DFT results

formula  space group  lab value  functional  remark  result
ferroelectric LiTaO3  R3c  shear modulus = 92.02 GPa (trigonal, 298 K, Hill average of measured adiabatic single-crystal elastic constants), Young's modulus = 200 GPa (approximate value), C11 = 232.8 GPa (single crystal), C12 = 47 GPa (single crystal, 298 K, constant field), C13 = 80 GPa (trigonal, single crystal, constant electric field), C33 = 275 GPa (single crystal, 298 K, constant field)  DFT (PBEsol)  -  arithmetic mean of the Voigt and Reuss shear moduli 91.55 GPa; aggregate Young's modulus Y (VRH) 223.2 GPa; second-order elastic constant C11 236.8 GPa; second-order elastic constant C12 52.46 GPa; second-order elastic constant C13 86.74 GPa; second-order elastic constant C33 276.0 GPa
CsTlTe  P3m1  -  PET-MAD-S 1.6 (machine-learned potential)  -  arithmetic mean of the Voigt and Reuss shear moduli 6.20 GPa; aggregate Young's modulus Y (VRH) 16.17 GPa; second-order elastic constant C11 22.87 GPa; second-order elastic constant C12 7.90 GPa; second-order elastic constant C13 11.79 GPa; second-order elastic constant C33 15.81 GPa
Ti₂RhNiSb₂  R3m  -  PET-OMat-S (machine-learned potential)  -  arithmetic mean of the Voigt and Reuss shear moduli 54.17 GPa; aggregate Young's modulus Y (VRH) 142.2 GPa; second-order elastic constant C11 199.6 GPa; second-order elastic constant C12 92.16 GPa; second-order elastic constant C13 86.71 GPa; second-order elastic constant C33 208.6 GPa
ZrNiCuAl  P6̄m2  -  MACE-MPA-0 (machine-learned potential)  -  arithmetic mean of the Voigt and Reuss shear moduli 67.36 GPa; aggregate Young's modulus Y (VRH) 173.9 GPa; second-order elastic constant C11 234.1 GPa; second-order elastic constant C12 98.23 GPa; second-order elastic constant C13 85.55 GPa; second-order elastic constant C33 238.9 GPa
orthorhombic RuB₂  -  Young's modulus = 366 GPa (polycrystal, nanoindentation), Debye temperature = 720 K (orthorhombic layered, puckered boron honeycomb, calorimetric, low-temperature heat capacity)  MACE-MPA-0 (machine-learned potential)  -  arithmetic mean of the Voigt and Reuss shear moduli 172.3 GPa; aggregate Young's modulus Y (VRH) 434.4 GPa; Poisson's ratio (Voigt–Reuss–Hill average) 0.261; longitudinal wave velocity of the polycrystalline aggregate 8.346 km/s; transverse wave speed c_T in a polycrystalline solid 4.749 km/s; Debye temperature (elastic) 758.7 K
LiFeHfTiO₆  R3  -  hybrid DFT (HSE06)  -  arithmetic mean of the Voigt and Reuss shear moduli 65.51 GPa; aggregate Young's modulus Y (VRH) 171.5 GPa; second-order elastic constant C11 290.4 GPa; second-order elastic constant C12 133.9 GPa; second-order elastic constant C13 73.14 GPa; second-order elastic constant C33 231.2 GPa
NiRu₂Si₂  Pmma  -  MACE-MPA-0 (machine-learned potential)  -  arithmetic mean of the Voigt and Reuss shear moduli 64.74 GPa; aggregate Young's modulus Y (VRH) 178.0 GPa; maximum phonon frequency at Γ (simulation cell) 385.2 cm^-1; Poisson's ratio (Voigt–Reuss–Hill average) 0.375; longitudinal wave velocity of the polycrystalline aggregate 6.485 km/s; transverse wave speed c_T in a polycrystalline solid 2.900 km/s
MnFe₂PtNi₄  Amm2  -  MACE-MPA-0 (machine-learned potential)  -  arithmetic mean of the Voigt and Reuss shear moduli 83.52 GPa; aggregate Young's modulus Y (VRH) 216.9 GPa; maximum phonon frequency at Γ (simulation cell) 251.6 cm^-1; enthalpy of mixing ΔH_mix from the Cmmm end members Mn₃PtNi₄ and Fe₃PtNi₄ 7.096 meV atom⁻¹; Poisson's ratio (Voigt–Reuss–Hill average) 0.298; longitudinal wave velocity of the polycrystalline aggregate 5.331 km/s
CsRbMgI₄  I4mm  -  DFT (PBEsol)  -  arithmetic mean of the Voigt and Reuss shear moduli 5.25 GPa; aggregate Young's modulus Y (VRH) 13.95 GPa; maximum phonon frequency at Γ (simulation cell) 190.8 cm^-1; enthalpy of mixing ΔH_mix from the I4/mmm end members Cs₂MgI₄ and Rb₂MgI₄ 0.831 meV atom⁻¹; longitudinal wave velocity of the polycrystalline aggregate 2.244 km/s
Lu₂TaNbO₈  P2  -  MACE-MPA-0 (machine-learned potential)  -  arithmetic mean of the Voigt and Reuss shear moduli 53.97 GPa; aggregate Young's modulus Y (VRH) 139.4 GPa; maximum phonon frequency at Γ (simulation cell) 777.4 cm^-1; enthalpy of mixing ΔH_mix from the P2/c end members LuTaO₄ and LuNbO₄ 3.765 meV atom⁻¹; Poisson's ratio (Voigt–Reuss–Hill average) 0.292; longitudinal wave velocity of the polycrystalline aggregate 4.622 km/s
Pt₂AuCu₅  I4/mmm  -  PET-OMAD-S (machine-learned potential)  -  arithmetic mean of the Voigt and Reuss shear moduli 56.24 GPa; aggregate Young's modulus Y (VRH) 152.3 GPa; second-order elastic constant C11 264.0 GPa; second-order elastic constant C12 109.9 GPa; second-order elastic constant C13 156.2 GPa; second-order elastic constant C33 197.6 GPa
Ta₂Pt₄Ni₃  C2/m  -  EAM (force field)  -  arithmetic mean of the Voigt and Reuss shear moduli 52.10 GPa; aggregate Young's modulus Y (VRH) 144.2 GPa; Poisson's ratio (Voigt–Reuss–Hill average) 0.384; longitudinal wave velocity of the polycrystalline aggregate 3.989 km/s; transverse wave speed c_T in a polycrystalline solid 1.733 km/s; Debye temperature (elastic) 241.7 K
Zr2TiN3  P-62c  -  MACE-MPA-0 (machine-learned potential)  -  arithmetic mean of the Voigt and Reuss shear moduli 97.73 GPa; aggregate Young's modulus Y (VRH) 256.4 GPa; maximum phonon frequency at Γ (simulation cell) 662.0 cm^-1; enthalpy of mixing ΔH_mix from the P6̄2m end members TiN and ZrN 49.64 meV atom⁻¹; Poisson's ratio (Voigt–Reuss–Hill average) 0.312; longitudinal wave velocity of the polycrystalline aggregate 7.643 km/s
LaY₃Ag₄O₄  I4mm  -  SevenNet-l3i5 (machine-learned potential)  -  arithmetic mean of the Voigt and Reuss shear moduli 10.49 GPa; aggregate Young's modulus Y (VRH) 30.04 GPa; maximum phonon frequency at Γ (simulation cell) 541.6 cm^-1; enthalpy of mixing ΔH_mix from the P4/nmm end members LaAgO and YAgO 13.75 meV atom⁻¹; Poisson's ratio (Voigt–Reuss–Hill average) 0.431
RuBiAs  P2₁/c  -  SevenNet-0 (machine-learned potential)  -  arithmetic mean of the Voigt and Reuss shear moduli 19.32 GPa; aggregate Young's modulus Y (VRH) 54.24 GPa; Poisson's ratio (Voigt–Reuss–Hill average) 0.403; longitudinal wave velocity of the polycrystalline aggregate 3.479 km/s; transverse wave speed c_T in a polycrystalline solid 1.400 km/s; Debye temperature (elastic) 169.5 K
NbIr₈  I4/mmm  -  MACE-MPA-0 (machine-learned potential)  -  arithmetic mean of the Voigt and Reuss shear moduli 194.2 GPa; aggregate Young's modulus Y (VRH) 497.4 GPa; second-order elastic constant C11 651.9 GPa; second-order elastic constant C12 213.3 GPa; second-order elastic constant C13 272.2 GPa; second-order elastic constant C33 581.0 GPa
CaSb₂O₄  C2/m  -  DFT (PBEsol)  -  arithmetic mean of the Voigt and Reuss shear moduli 25.60 GPa; aggregate Young's modulus Y (VRH) 64.95 GPa; Poisson's ratio (Voigt–Reuss–Hill average) 0.269; longitudinal wave velocity of the polycrystalline aggregate 3.969 km/s; transverse wave speed c_T in a polycrystalline solid 2.232 km/s; Debye temperature (elastic) 293.1 K
Sc2AlNbO7  Cm  -  SevenNet-l3i5 (machine-learned potential)  -  arithmetic mean of the Voigt and Reuss shear moduli 41.87 GPa; aggregate Young's modulus Y (VRH) 113.0 GPa; Poisson's ratio (Voigt–Reuss–Hill average) 0.350; longitudinal wave velocity of the polycrystalline aggregate 7.094 km/s; transverse wave speed c_T in a polycrystalline solid 3.412 km/s; Debye temperature (elastic) 479.6 K
Zn₃Hg₂Se₂Te₃  Cm  -  PET-OMAD-S (machine-learned potential)  -  arithmetic mean of the Voigt and Reuss shear moduli 18.77 GPa; aggregate Young's modulus Y (VRH) 49.94 GPa; maximum phonon frequency at Γ (simulation cell) 206.3 cm^-1; Poisson's ratio (Voigt–Reuss–Hill average) 0.330; longitudinal wave velocity of the polycrystalline aggregate 3.321 km/s; transverse wave speed c_T in a polycrystalline solid 1.672 km/s
TaRhNiCu  I4̄m2  -  SevenNet-l3i5 (machine-learned potential)  -  arithmetic mean of the Voigt and Reuss shear moduli 52.58 GPa; aggregate Young's modulus Y (VRH) 143.8 GPa; second-order elastic constant C11 228.6 GPa; second-order elastic constant C12 168.5 GPa; second-order elastic constant C13 155.9 GPa; second-order elastic constant C33 210.6 GPa
In₂GaAs₂Sb  P3̄m1  -  PET-OMat-S (machine-learned potential)  -  arithmetic mean of the Voigt and Reuss shear moduli 16.84 GPa; aggregate Young's modulus Y (VRH) 45.85 GPa; second-order elastic constant C11 76.64 GPa; second-order elastic constant C12 50.72 GPa; second-order elastic constant C13 42.00 GPa; second-order elastic constant C33 73.60 GPa
Si2GeSn  Ama2  -  DFT (PBEsol)  -  arithmetic mean of the Voigt and Reuss shear moduli 32.94 GPa; aggregate Young's modulus Y (VRH) 84.42 GPa; Poisson's ratio (Voigt–Reuss–Hill average) 0.281; empirical-model Hv 4.974 GPa; longitudinal wave velocity of the polycrystalline aggregate 5.024 km/s; transverse wave speed c_T in a polycrystalline solid 2.771 km/s
MgAg₂Cu  I4/mmm  -  EAM (force field)  -  arithmetic mean of the Voigt and Reuss shear moduli 18.75 GPa; aggregate Young's modulus Y (VRH) 52.93 GPa; second-order elastic constant C11 108.5 GPa; second-order elastic constant C12 104.2 GPa; second-order elastic constant C13 88.13 GPa; second-order elastic constant C33 117.0 GPa
Rh₂Pt₅  C2/m  -  PET-OMat-S (machine-learned potential)  -  arithmetic mean of the Voigt and Reuss shear moduli 69.42 GPa; aggregate Young's modulus Y (VRH) 189.6 GPa; Poisson's ratio (Voigt–Reuss–Hill average) 0.366; longitudinal wave velocity of the polycrystalline aggregate 4.211 km/s; transverse wave speed c_T in a polycrystalline solid 1.938 km/s; Debye temperature (elastic) 262.6 K
TaWMoSi₆  I4mm  -  PET-MAD-S 1.6 (machine-learned potential)  -  arithmetic mean of the Voigt and Reuss shear moduli 165.4 GPa; aggregate Young's modulus Y (VRH) 382.0 GPa; second-order elastic constant C11 330.5 GPa; second-order elastic constant C12 111.1 GPa; second-order elastic constant C13 79.13 GPa; second-order elastic constant C33 471.1 GPa
ordered ZnSe₀.₂₅S₀.₇₅  Cm  -  DFT (PBEsol)  -  arithmetic mean of the Voigt and Reuss shear moduli 32.11 GPa; aggregate Young's modulus Y (VRH) 84.27 GPa; Poisson's ratio (Voigt–Reuss–Hill average) 0.312; longitudinal wave velocity of the polycrystalline aggregate 5.095 km/s; transverse wave speed c_T in a polycrystalline solid 2.663 km/s; Debye temperature (elastic) 326.7 K
Pb₄CdS₃Se₂  R3m  -  SevenNet-0 (machine-learned potential)  -  arithmetic mean of the Voigt and Reuss shear moduli 17.44 GPa; aggregate Young's modulus Y (VRH) 46.92 GPa; second-order elastic constant C11 67.97 GPa; second-order elastic constant C12 42.72 GPa; second-order elastic constant C13 40.39 GPa; second-order elastic constant C33 71.87 GPa
K2LiAgSe2  P-4m2  -  DFT (r2SCAN)  -  arithmetic mean of the Voigt and Reuss shear moduli 15.00 GPa; aggregate Young's modulus Y (VRH) 38.52 GPa; enthalpy of mixing ΔH_mix from the P4/nmm end members KAgSe and KLiSe -2.555 meV atom⁻¹; Poisson's ratio (Voigt–Reuss–Hill average) 0.284; longitudinal wave velocity of the polycrystalline aggregate 3.605 km/s; transverse wave speed c_T in a polycrystalline solid 1.978 km/s
LaPtPdIn  R3m  -  PET-OMat-S (machine-learned potential)  -  arithmetic mean of the Voigt and Reuss shear moduli 30.18 GPa; aggregate Young's modulus Y (VRH) 80.88 GPa; second-order elastic constant C11 145.1 GPa; second-order elastic constant C12 79.16 GPa; second-order elastic constant C13 57.01 GPa; second-order elastic constant C33 102.6 GPa
BaPdZn₂  Cmcm  -  SevenNet-0 (machine-learned potential)  doubtful: it relaxed to a cell whose proportions differ from the given one's by over 8%  arithmetic mean of the Voigt and Reuss shear moduli 11.09 GPa; aggregate Young's modulus Y (VRH) 30.62 GPa; Poisson's ratio (Voigt–Reuss–Hill average) 0.380; longitudinal wave velocity of the polycrystalline aggregate 2.990 km/s; transverse wave speed c_T in a polycrystalline solid 1.316 km/s; Debye temperature (elastic) 152.8 K
t-LaVO₄  -  -  DFT (r2SCAN)  -  arithmetic mean of the Voigt and Reuss shear moduli 35.60 GPa; aggregate Young's modulus Y (VRH) 96.99 GPa; second-order elastic constant C11 201.8 GPa; second-order elastic constant C12 37.46 GPa; second-order elastic constant C13 79.31 GPa; second-order elastic constant C33 294.1 GPa
Nb₂Pt₂Ag₅Pd₃  Cm  -  PET-MAD-S 1.6 (machine-learned potential)  -  arithmetic mean of the Voigt and Reuss shear moduli 41.74 GPa; aggregate Young's modulus Y (VRH) 113.5 GPa; maximum phonon frequency at Γ (simulation cell) 198.0 cm^-1; enthalpy of mixing ΔH_mix from the Cmmm end members NbPtPd₄ and NbPtAg₄ -9.560 meV atom⁻¹; Poisson's ratio (Voigt–Reuss–Hill average) 0.359; longitudinal wave velocity of the polycrystalline aggregate 3.956 km/s